Calculated properties

HfSe3, sheet
functional: GGA-PBEsol
remark: without LO-TO splitting
top zone-centre optical mode: 281 cm-1

AgCuTl2S4 (I-4)
functional: WC
calculated band gap: 0.00 eV

AsIn3P2 (C2221, #20)
functional: PET-OMat-S (machine-learned potential)
ΔHf: -0.23 eV per atom

intermetallic NiCuAl2 (P4/mmm, #123), +1% uniaxial strain along [001]
functional: PET-OMat-S (machine-learned potential)
mean atomic volume: 12.6 Å^3/atom

BrISn, two-dimensional structure, on the lattice of PbBrI
functional: GGA-PBEsol
frequency of the lowest Γ-point optical mode (negative values denote imaginary frequencies): 59.98 cm-1

ZnPbSe2 (P4mm), on the lattice of ZnPbS2
functional: r²SCAN
average nearest-neighbor distance: 2.599 Å
mean distance between the selenium site and the 2 closest atoms: 2.419 Å

cubic perovskite yttrium orthoaluminate
functional: GGA-PBEsol
single-crystal elastic constant C44: 151.4 GPa

zinc blende cadmium telluride, +2.4% biaxial strain in the (001) plane, other dimensions held
functional: B3LYP
calculated band gap: 1.31 eV
experiment: unstrained CdTe (cubic, F-43m): band gap = 1.44 eV (direct)

CuTiS2 (copper titanium sulfide) (P-3m1, #164)
functional: r²SCAN
ΔHf: -1.07 eV per atom

delafossite CuO2Y (R-3m, #166), +1% uniaxial strain along [0001]
functional: SevenNet-0 (machine-learned potential)
remark: without LO-TO splitting
top zone-centre optical mode: 677 cm-1

hexagonal WSi2 (P6222), +2.25% biaxial strain in the (10-10) plane
functional: r²SCAN
mean atomic volume: 13.8 Å^3/atom
experiment: unstrained WSi2 (I4/mmm): volume = 13.48 Å³/atom (diffraction)

Y2ScInN4 (I-4m2), +3% biaxial strain in the (001) plane
functional: MACE-MPA-0 (machine-learned potential)
strain-induced change in total energy: 21.62 meV per atom
average in-plane stress (σxx + σyy)/2 (tensile > 0): 7.845 GPa